Task: estimate the PBEsol result for rhombohedral sodium nickelate (external pressure of 5 GPa).
Answer: density of states N(E) averaged over approximately EF ± 0.2 eV 0.585 states/eV per atom, average vF 1.308 10⁵ m/s, spin polarisation near the Fermi level 99.37 % and maximum spin magnetic moment on a single atom 0.735 Bohr magnetons
Experimentally, NaNiO2 (monoclinic Jahn-Teller distorted layered structure, C2/m) at ambient pressure has an ordered moment of 1 μB (powder, for Ni, neutron diffraction).

Q: What does r2SCAN give for orthorhombic Pd2GeSi (space group Pmn21) (ε_[001] = +1.5%, uniaxial)?
A: The density of states N(E) averaged over approximately EF ± 0.2 eV is 0.251 states/eV per atom.

Q: What does PBE give for Co2NiIn (space group I4/mmm) (+2.4% biaxial strain in the (001) plane)?
A: The density of states N(E) averaged over approximately EF ± 0.2 eV is 1.320 states/eV per atom, the average vF is 2.188 10⁵ m/s, the spin polarisation near the Fermi level is -73.53 %, the maximum spin magnetic moment on a single atom is 1.379 Bohr magnetons, the strain energy is 7.038 meV atom⁻¹ and the mean biaxial stress (tension positive) is 3.315 GPa.

Q: What does PW91 give for orthorhombic Ir3Pt (space group Imm2)?
A: The density of states N(E) averaged over approximately EF ± 0.2 eV is 1.397 states/eV per atom and the average vF is 3.541 10⁵ m/s.

Task: estimate the PBEsol result for rhombohedral TiTaCSi (space group R3m) (external pressure of 6 GPa).
Answer: density of states N(E) averaged over approximately EF ± 0.2 eV 0.564 states/eV per atom and average vF 4.499 10⁵ m/s

Q: What does LDA give for 1T-platinum diselenide (space group P-3m1)?
A: The density of states N(E) averaged over approximately EF ± 0.2 eV is 0.245 states/eV per atom and the average vF is 4.946 10⁵ m/s.

Task: estimate the optB88-vdW result for costibite CoSbS (space group Pmn21) (-3% biaxial strain in the (100) plane, other dimensions held) (remark: doubtful).
Answer: density of states N(E) averaged over approximately EF ± 0.2 eV 0.118 states/eV per atom

Q: What does AM05 give for Ta2NbCrN4 (space group P3m1) (remark: doubtful)?
A: The density of states N(E) averaged over approximately EF ± 0.2 eV is 0.534 states/eV per atom.

Q: What does PBE+D3(BJ) give for hexagonal NbReS2Te2 (space group P-6m2) (external pressure of 4 GPa)?
A: The density of states N(E) averaged over approximately EF ± 0.2 eV is 0.961 states/eV per atom.

Task: estimate the PBE result for Hf2VTaSi4 (space group Pmmm).
Answer: density of states N(E) averaged over approximately EF ± 0.2 eV 0.535 states/eV per atom

Task: estimate the PBEsol result for a 2D sheet of cobalt(II) chromate.
Answer: density of states N(E) averaged over approximately EF ± 0.2 eV 0.589 states/eV per atom and spin polarisation near the Fermi level 95.44 %

Q: What does vdW-DF-cx give for ScVBr6 (space group P-31m)?
A: The density of states N(E) averaged over approximately EF ± 0.2 eV is 0.744 states/eV per atom, the spin polarisation near the Fermi level is 100 % and the maximum spin magnetic moment on a single atom is 1.848 Bohr magnetons.